Formula, Symmetry, Method, Remark, E_f [eV atom⁻¹], experiment
Ca2BiSbO7, "Imma, no. 74", SOGGA11, -, -1.6, -
Sc6Pb2S, "P-3m1, no. 164", SOGGA, -, -0.7, -
Ta3Cr2Mn, "Cmmm, no. 65", revTPSS, doubtful: it includes the strain energy of another functional's geometry, -0.1, -
WPt4, "I4/m, no. 87", r²SCAN+D3(BJ)-ATM+SOC, doubtful: it includes the strain energy of another functional's geometry, -0.2, -
CaYZn4, "Immm, no. 71", r2SCAN, -, -0.4, -
La2ScTe2S2, "I4/mmm, no. 139", LDA, doubtful: it includes the strain energy of another functional's geometry, -1.9, -
Rb2Hg4ScAlTe8, "P222, no. 16", HSE06, -, -0.7, -
Ta2NbVO10, "Pm, no. 6", HSE06, -, -2.7, -
Pd3Se, "Cmcm, no. 63", r2SCAN, -, -0.2, -
Hf2Ti3Ge4, P21/c, r²SCAN+SOC, doubtful: it includes the strain energy of another functional's geometry, -0.8, -
Mg2CdZnO4, Cm, MACE-MPA-0 (machine-learned potential), -, -2.0, -
cadmium diarsenide, "P41212, no. 92", LDA, doubtful: it includes the strain energy of another functional's geometry, 0.0, "CdAs2 (I4122): formation enthalpy = -23.4 kJ/mol, or -0.0808 eV per atom (by electromotive force measurements)"
SrNi3O4, "Pm-3n, no. 223", AM05, doubtful: it includes the strain energy of another functional's geometry, -1.3, -
BaCrP2O7, "P-1, no. 2", N12, doubtful: it includes the strain energy of another functional's geometry, -2.4, -
Y5TiN6, "C2/m, no. 12", PET-MAD-S 1.6 (machine-learned potential), -, -1.9, -
In2Al3GaSe6, Cm, rev-vdW-DF2, -, -0.6, -
CuFeCoSn2, Pmma, PET-OMat-S (machine-learned potential), -, 0.0, -
SrMgCuF8, "Cm, no. 8", SevenNet-l3i5 (machine-learned potential), -, -2.5, -
Au2Sn3, "R-3c, no. 167", HSE06, doubtful: it includes the strain energy of another functional's geometry, 0.0, -
LaCuIn2, "Cmcm, no. 63", r2SCAN, -, -0.5, -
Ba2SrAl2As4, "C2/m, no. 12", PBEsol, -, -1.0, -
orthorhombic CaGe2O5, -, LDA, doubtful: it includes the strain energy of another functional's geometry, -2.5, -
KScO2, "P63/mmc, no. 194", r²SCAN+D3(BJ), -, -3.1, -
Ti2VSi2Ge, "Cmmm, no. 65", r2SCAN, -, -0.4, -
niobium oxide dibromide, "C2, no. 5", rVV10, -, -1.8, -
Y4InSe3, I4/mmm, WC, doubtful: it includes the strain energy of another functional's geometry, -1.5, -
KZnP, "P-6m2, no. 187", r2SCAN, -, -0.6, -
Ag2SbS3, "Imm2, no. 44", r2SCAN, -, -0.2, -
Rb4GaI5, I4, MS-PBEl, doubtful: it includes the strain energy of another functional's geometry, -1.3, -
Y2Pt3Cu, P63/mmc, SevenNet-l3i5 (machine-learned potential), -, -1.0, -
Ag4B4TeSSe6, P1, LDA, doubtful: it includes the strain energy of another functional's geometry, 0.0, -
FeCo2B, Pnma, HSE06, doubtful: it includes the strain energy of another functional's geometry, -0.1, -